DFT results

formula & symmetry & measured & theory & heat of formation [eV/atom] \\
\hline
ScNi & Pm-3m & formation enthalpy -89.3 kJ/mol (give or take 0.024, by direct synthesis calorimetry) & HSE06 & -0.50 \\